Calculations on In6P3As2Sb in P3m1, no. 156 (-1.5% biaxial strain in the (0001) plane) with DFT-PBEsol yield a calculated band gap of 0.00 eV.
Calculations on Cd2AuAg in Fm-3m (on the lattice of Mg2AuAg) with DFT (LDA) yield a DOS within ~0.2 eV of EF of 0.231 states/eV per atom and an avg. Fermi velocity vF of 15.04 10⁵ m/s.
In the lab, unstrained ThSi (Pnma) shows a volume of 24.08 Å³/atom (diffraction). Calculations on thorium monosilicide in P63/mmc, no. 194 (-3% uniaxial strain along [0001]) with DFT-PBEsol yield a mean atomic volume of 31.9 Å^3/atom.
With DFT-PBEsol, we obtain for Ca2Mg4SbBi3 in Cm, no. 8 (remark: doubtful: it includes the strain energy of another functional's geometry) a formation energy of -0.60 eV per atom.
Calculations on Al2InGaO6 in P-6m2, no. 187 (on the lattice of Sc2InGaO6) with DFT-PBEsol yield a calculated band gap of 1.34 eV.
Calculations on brookite TiO2 in Pbca (-1.2% biaxial strain in the (001) plane) with GFN1-xTB (tight binding) yield a strain energy Es of 2.394 meV/atom and an average of the two in-plane principal stresses (tension taken as positive) of -3.380 GPa.
Calculations on Ag2Ti7Cr2O19 in C2/m with DFT (r2SCAN) yield a maximum atom-resolved spin moment of 2.450 μB.
In the lab, unstrained Cs2TeCl6 (K2PtCl6 type, Fm-3m) shows a density of 3.5 g/cm³ (298 K, pycnometry in CCl4). Calculations on vacancy-ordered double perovskite cesium hexachlorotellurate in Fm-3m, no. 225 (+2% biaxial strain in the (001) plane) with DFT (r2SCAN) yield a density ρ of 3.334 g/cm^3, an average nearest-neighbor distance of 2.822 Å, a minimum distance from Cs to its nearest neighbors of 3.745 Å, a d_max from Cs to its first coordination shell of 3.814 Å and a (001) out-of-plane strain of -1.819 %.
Calculations on SnSi4C5 in R3m, no. 160 with DFT-PBEsol yield a formation energy of 0.04 eV per atom.
With PBE+D3(BJ), we obtain for Hg7S2Se5 in R3m, no. 160 (remark: doubtful: it includes the strain energy of another functional's geometry) a formation energy of -0.15 eV per atom.
Calculations on Sr2HfSnO6 in I4/m, no. 87 (on the lattice of Sr2TiSnO6) with DFT-PBEsol yield an average nearest-neighbor distance of 2.110 Å and a Hf-site bond length averaged over the 6 nearest neighbours of 2.029 Å.
Calculations on Zr3TiS4Se4 in P3m1, no. 156 with PBE+D3(BJ) (remark: doubtful: the gap is so narrow that the bands may be crossed or inverted) yield a calculated band gap of 0.12 eV.